First-principles data

crystal & symmetry & system & functional & remark & result & experiment \\
\hline
BrI$_3$K$_2$Pt & Amm2 & - & DFT-LDA & without LO-TO splitting & highest optical phonon frequency at Γ 220 cm^-1 & - \\
ordered AlP$_{0.25}$As$_{0.25}$Sb$_{0.5}$ & Cm & +1.5% uniaxial strain along [001] & r2SCAN meta-GGA & doubtful & direction-averaged hole mass m$_h$ (harmonic mean) 0.249 m₀ & - \\
AlLaO$_6$ScY & R3 & -1% uniaxial strain along [11-20] & DFT (PBEsol) & doubtful & direction-averaged hole mass m$_h$ (harmonic mean) 1.797 m₀ & - \\
La18Ir3CoNi2 & P-1 & at 6 GPa & SOGGA & - & N(E) within ~0.4 eV of E$_F$ 1.075 states/eV per atom & - \\
ordered Cd$_{0.5}$Hg$_{0.5}$S$_{0.5}$Se$_{0.5}$ & P3m1 & -2.4% biaxial strain in the (0001) plane & r2SCAN meta-GGA & - & relative change in the (0001) interplanar spacing 2.244 % & - \\
Nb6FeAl2 & P-62m & - & DFT (PBEsol) & - & cell volume per atom 16 A^3/atom & - \\
tetragonal cesium lead tribromide & - & +1.2% biaxial strain in the (001) plane & DFT (PBEsol) & - & direction-averaged hole mass m$_h$ (harmonic mean) 0.194 m₀; energy relative to the unstrained structure 1.158 meV/atom; half-trace of the in-plane stress tensor (compression negative) 0.422 GPa & unstrained CsPbBr3 (Pnma): hole mass 0.26 m_e (angle-resolved photoelectron spectroscopy) \\
Fe$_3$O$_5$Sr$_2$ & Cmmm & spins alternating (100) planes & r2SCAN meta-GGA & - & N(E) within ~0.4 eV of E$_F$ 0.268 states/eV per atom; largest atomic spin magnetic moment 3.531 Bohr magnetons; ΔE relative to the FM-initialized calculation 21.57 meV per Fe atom & - \\